Computed values

AlAsIn2P2 (I-4m2, tetragonal) / vdW-DF-C09 / volume 25 Å³/atom
rocksalt MgS / DFT-r2SCAN / volume 17 Å³/atom [expt.: volume = 17.61 Å³/atom (diffraction)]